Benchmark for Th3P4-type Nd3S4

Volume
- calculated, r2SCAN+rVV10: 22.4 Å³/atom
- calculated, DFT (r2SCAN): 22.65 Å³/atom
- expt.: 22.13 Å³/atom (diffraction)

Formation energy
- calculated, DFT (r2SCAN): -2.337 eV/atom
- calculated, r2SCAN+rVV10: -2.377 eV/atom
- expt.: -388 kcal/mol, or -2.4 eV/atom (formation enthalpy, 298 K)

Density
- calculated, r2SCAN+rVV10: 5.94 g/cm³
- calculated, DFT (r2SCAN): 5.87 g/cm³
- expt.: 6.02 g/cm³ (x-ray)

Thermal expansion at 300 K
- calculated, r2SCAN, quasi-harmonic to first order: 21.3 10⁻⁶/K
- calculated, DFT (r2SCAN): 30.6 10⁻⁶/K
- expt.: 14.5 10⁻⁶/K